Calculated properties

crystal, space group, case, method, remark, formation energy [eV atom⁻¹], measured
quartz (SiO2), "P3_221, trigonal", -, DFT-PBEsol, doubtful: it includes the strain energy of another functional's geometry, -2.87, "formation enthalpy = -910.9 kJ/mol (298 K, Kubaschewski thermochemical tables)"
Cs2TaNbS6, Fm-3m, -, revPBE, doubtful: it includes the strain energy of another functional's geometry, -0.87, -
AlGaP2, "Pmc2_1, orthorhombic", -, PET-OMAD-S (machine-learned potential), -, -0.48, -
Li2Ca4HgCd, R-3m, -, PET-MAD-S 1.6 (machine-learned potential), -, -0.28, -
Nb5C2N3, "R-3m, rhombohedral", -, DFT-PBEsol, -, -1.00, -
Nb7MoN8, "P2/m, monoclinic", -, DFT-PBEsol, -, -1.09, -
CdZnO2, P4mm, -, optB86b-vdW, doubtful: it includes the strain energy of another functional's geometry, -0.96, -
AgRu2Ti, "P4/mmm, tetragonal", -, PET-MAD-S 1.6 (machine-learned potential), -, -0.05, -
Fe2AsBr, R-3m, -, PET-OMat-S (machine-learned potential), -, 0.12, -
AlZnFeCr, "P4mm, tetragonal", -, SevenNet-0 (machine-learned potential), -, -0.07, -
InGaO3, "R32, rhombohedral", -, SevenNet-0 (machine-learned potential), -, -1.68, -
C5SnN8, "I-4, tetragonal", -, PET-OMat-S (machine-learned potential), -, 0.56, -
GaInSbI, "P3m1, trigonal", -, DFT-PBE, doubtful: it includes the strain energy of another functional's geometry, -0.08, -
Al2CaSrO6, "P4/mmm, tetragonal", -, DFT-PBEsol, doubtful: it includes the strain energy of another functional's geometry, -2.71, -
wurtzite ZnS, -, wurtzite starting geometry, DFT (LDA), doubtful: it includes the strain energy of another functional's geometry, -0.90, ZnS (phase not stated): formation enthalpy = -202.9 kJ/mol (298.16 K)
Ni4Cu3Al11, Amm2, -, DFT-PBE, -, -0.32, -
AlTa, "Cmmm, orthorhombic", -, PET-OMAD-S (machine-learned potential), doubtful: it relaxed to a cell whose proportions differ from the given one's by over 8%, -0.23, AlTa (phase not stated): formation enthalpy = -19.2 kcal/mol (298 K)
AuBO2, "R-3m, rhombohedral", -, DFT-PBE, -, -0.48, -
Sn2C, "I4_1/amd, tetragonal", -, PBE+D3(BJ), -, 1.06, -
TiWGa6, C2/m, -, SevenNet-l3i5 (machine-learned potential), doubtful: it relaxed to a cell whose proportions differ from the given one's by over 8%, -0.14, -
Al3GaZn2O8, "R-3m, rhombohedral", -, DFT-PBE, doubtful: it includes the strain energy of another functional's geometry, -2.51, -
Ge3Si, "P3m1, trigonal", -, r2SCAN+D3(BJ), -, 0.02, -
Te2Se7, "P1, triclinic", -, PET-OMAD-S (machine-learned potential), -, 0.00, -
RuAsBr, "P-6m2, hexagonal", -, DFT-PBE, doubtful: it includes the strain energy of another functional's geometry, 0.22, -
Ga4P3As, "Amm2, orthorhombic", -, MACE-MPA-0+D3(BJ) (machine-learned potential), -, -0.39, -
Mo2SSe3, "P-3m1, trigonal", "P-3m1 chemical order, 20% hetero-pairs", r2SCAN+rVV10, -, -0.83, -
Cd3B2Ge3C2, P-6m2, -, PET-OMat-S (machine-learned potential), -, 0.88, -
Zr3CN2, P-3m1, -, DFT-PBE, doubtful: it includes the strain energy of another functional's geometry, -1.52, -
Pb2Si3C4Ge, "R3m, rhombohedral", -, rev-vdW-DF2, -, 0.46, -
SnTiPb2O6, "P4/mmm, tetragonal", -, MACE-MPA-0 (machine-learned potential), -, -1.96, -
InAl2Sb3, I-4m2, -, DFT-PBE, doubtful: it includes the strain energy of another functional's geometry, -0.15, -
Al3CuCo, "P3m1, trigonal", -, DFT-PBE, -, -0.40, -